First-principles data

Calculations on Cd2Na2RbKTe4 (C222) with AM05 yield a hole conductivity effective mass (directional harmonic mean) of 0.597 m₀.
With HSE06 hybrid DFT, we obtain for AuCd2AlSe4 (gold cadmium aluminum selenide) (I-42m) (using the AgCd2AlSe4 cell parameters) a calculated electronic band gap of 1.2 eV.
With PET-OMat-S (machine-learned potential), we obtain for HfFeNiSi2 (hafnium iron nickel silicide) (I-4m2) (-0.8% uniaxial strain parallel to [001]) a total energy per atom referenced to zero strain of 0.571 meV/atom and a uniaxial stress (tension positive) of -1.689 GPa.
With DFT (PBEsol), we obtain for C54 TiGe2 (Fddd) (+2% biaxial strain in the (100) plane) a lowest optical phonon frequency at Γ (imaginary shown as negative) of 94.38 1/cm.
Calculations on intermetallic Hf3NbNi2 (Fmm2) with r2SCAN meta-GGA yield a lowest optical phonon frequency at Γ (imaginary shown as negative) of 99.29 1/cm.
With HSE06 hybrid DFT, we obtain for In2S2Se (Immm) (remark: without LO-TO splitting) a highest-frequency Γ mode without LO–TO splitting of 316 1/cm.
With DFT (PBEsol), we obtain for SnGe4O9 (C2) a calculated electronic band gap of 3.1 eV.
Calculations on BSi2As (I-42d) (-0.5% biaxial strain in the (100) plane) with r2SCAN meta-GGA yield a volume of 16 Å³ per atom.
With r2SCAN+D3(BJ), we obtain for α-AuO2F6 (P = 1 GPa) a lattice parameter a of 4.891 Å, a b-axis lattice constant of 4.951 Å, a unit cell dimension c of 5.008 Å, a calculated density of 5.072 g/cm3, a mean nearest-neighbour distance of 1.735 Å and a shortest O nearest-neighbour distance of 1.135 Å. When AuO2F6 (P-1) is measured, a = 4.933, b = 4.973, c = 5.006 Å (diffraction, on the paper's own axes).
With DFT-LDA, we obtain for intermetallic TiCuIn (P63/mmc) a near-Fermi-level density of states (DOS, window half-width ≈ 0.2 eV) of 0.877 states/eV per atom.
Calculations on La2Rh3Ge (lanthanum rhodium germanide) (R-3m) with MACE-MPA-0 (machine-learned potential) yield a C44 of 20.98 GPa and an isotropic Poisson ratio (VRH) of 0.366.
Calculations on HfTe2 (hafnium telluride) (P63mc) (P = 3 GPa) with r2SCAN meta-GGA yield a near-Fermi-level density of states (DOS, window half-width ≈ 0.2 eV) of 0.245 states/eV per atom.
Calculations on intermetallic Pt2CuZn (Pmm2) with SevenNet-0 (machine-learned potential) yield a volume of 15 Å³ per atom.
With r2SCAN meta-GGA, we obtain for Mg3SSe2 (P3m1) a conduction-band effective mass of 0.24 m₀.
With DD-RSH-CAM, we obtain for ZnBeGe2As4 (I-4) a calculated minimum vertical band gap of 1.557 eV.
With optB86b-vdW, we obtain for intermetallic TaNi5 (P-62m) (under uniaxial strain of -4.5% in the [0001] direction, other dimensions fixed) a near-Fermi-level density of states (DOS, window half-width ≈ 0.2 eV) of 0.704 states/eV per atom, a total energy per atom referenced to zero strain of 31.17 meV/atom and a uniaxial stress (tension positive) of -20.15 GPa.